Computed values

According to PBEsol, Ta$_2$AuAl (space group I4/mmm, No. 139) has an average DOS within approximately ±0.2 eV of the Fermi level of 0.557 states/eV per atom, an average v$_F$ of 4.680 10⁵ m/s, a shear modulus (VRH average) of 54.14 GPa, an aggregate Young's modulus Y (VRH) of 148.5 GPa, a second-order elastic constant C$_{11}$ of 225.1 GPa and a second-order elastic constant C$_{12}$ of 215.2 GPa.
At the LDA level, a neutral C interstitial defect (C$_{i}$) in AgIn$_4$ (space group I4/mmm, No. 139) (25-site supercell) (remark: doubtful) shows an average DOS within approximately ±0.4 eV of the Fermi level of 0.389 states/eV per atom.
According to r2SCAN, an AuCu$_5$(1 0 0) slab (space group Cmmm, No. 65) (7.3 Å thick film) has an avg. NN distance r$_{NN}$ of 2.510 Å, a film thickness (nucleus to nucleus) of 5.720 Å and a shortest interatomic distance of 2.463 Å.
According to HSE12, CaAlSiH (space group P3m1, No. 156) has a computed VBM–CBM gap of 1.1 eV.
According to r2SCAN-L, an IrRhIn$_2$(1 1 0) slab (space group Fm$\bar{3}$m, No. 225) (6.8 Å thick film) (remark: doubtful) has an average DOS within approximately ±0.2 eV of the Fermi level of 0.600 states/eV per atom.
According to SevenNet-0 (machine-learned potential), Hf$_2$VN$_2$ (space group C2/m, No. 12) has a shear modulus (VRH average) of 65.16 GPa, an aggregate Young's modulus Y (VRH) of 175.7 GPa, a max. Γ phonon freq. (computed cell) of 575.2 cm-1, a Voigt-Reuss-Hill Poisson ratio ν$_{VRH}$ of 0.348, a longitudinal sound speed in the polycrystalline material of 4.958 km/s and an isotropic aggregate V$_S$ of 2.393 km/s.
At the MACE-MPA-0 (machine-learned potential) level, B on the Si site (BSi) (site 2 of 5) in SnSi$_5$C$_6$ (space group Cm, No. 8) (1 out of 15) shows a substitutional energy of 1.7 eV.
At the PBEsol level, a V$_4$Cr$_3$(0 1 0) slab (space group Cm, No. 8) (5.8 Å thick film) shows a vacuum work function of 4.2 eV.
At the HSE06 level, a neutral vacant N site (VN) (site 1 of 2) in Zr$_5$C$_2$N$_3$ (space group I4/mmm, No. 139) (50-site supercell) shows an average DOS within approximately ±0.4 eV of the Fermi level of 0.217 states/eV per atom.
According to HSE06, a Ta$_8$Au(0 0 1) slab (space group I4/mmm, No. 139) (3.4 Å thick film) has a computed VBM–CBM gap of 0.0 eV.
According to r2SCAN, Y6Ag4AlGa (space group C2/m) has an isotropic aggregate V$_S$ of 2.194 km/s and an elastic-constant Debye temperature T$_D$ of 254.5 K.
At the r2SCAN level, a CsAgBiCl$_6$(1 0 0) slab (space group C2, No. 5) (3.6 Å thick film) (remark: doubtful: the average over energy may be far from the value at the Fermi level itself, and can even change the other way) shows an average DOS within approximately ±0.2 eV of the Fermi level of 0.626 states/eV per atom.
According to HSE06, In on the Ga site (In$_{Ga}$) in VGaO$_3$ (space group P6$_3$/mmc, No. 194) (1 out of 8) has a computed energy gap between occupied and unoccupied states of 2.044 eV, a total spin magnetic moment of the cell of 16 μB and a max. atomic spin moment m$_s$ of 1.906 μB.
In the lab, bulk MgMoO4 (C2/m) shows a band gap of 4.97 eV (single crystal, optical absorption edge). At the HSE06 level, the (010) surface of wolframite-type MgMoO4 (space group P2/c) (5.7 Å film) shows a computed VBM–CBM gap of 4.8 eV.
At the PET-OMat-S (machine-learned potential) level, As substituting for N (site 6 of 6) in YTa3N6 (space group P21/m) (1 in 24) shows a substitutional energy of 4.3 eV.
At the PBEsol level, the (100) surface of DyCo2Ge2 (space group I4/mmm) (3.9 Å film) shows a γ$_{surf}$ of 1.8 J m⁻².
According to r2SCAN, Pb substituting for Mg (site 1 of 2) in CaMg6La (space group P-6m2) (1 in 36) has a substitutional energy of -1.1 eV.
At the AM05 level, a neutral vacant Hf site (VHf) in Hf$_2$TiGe$_2$ (space group P4/mbm, No. 127) (30 atoms per supercell, pure elements as reference) (remark: doubtful: it includes the strain energy of another functional's geometry) shows a formation enthalpy of 3.5 eV.
At the LDA level, the (0001) surface of hexagonal LaBr3 (space group P63/m) (11.1 Å film) (remark: doubtful: it includes the strain energy of another functional's geometry) shows a γ$_{surf}$ of 0.5 J m⁻².
At the HSE06 level, Mg$_2$Pt$_5$Cu (space group I4/mmm, No. 139) shows an average DOS within approximately ±0.4 eV of the Fermi level of 0.398 states/eV per atom.
According to r2SCAN, a free-standing 2D crystal of Hf$_3$S$_5$Te (space group P31m, No. 157) (1L) has a VBM depth below vacuum of 6.1 eV.
At the r2SCAN level, N-phase sodium niobate (remark: doubtful: two programs disagree under PBEsol) shows an avg. NN distance r$_{NN}$ of 1.987 Å.
According to HSE06, V$_2$W$_7$ (space group P$\bar{3}$m1, No. 164) has a computed VBM–CBM gap of 0.0 eV.
According to HSE06, a Hf$_2$Nb$_2$Zn(1 1 0) slab (space group I4/mmm, No. 139) (7.0 Å thick film) (remark: doubtful: it includes the strain energy of another functional's geometry) has a γ$_{surf}$ of 2.0 J m⁻².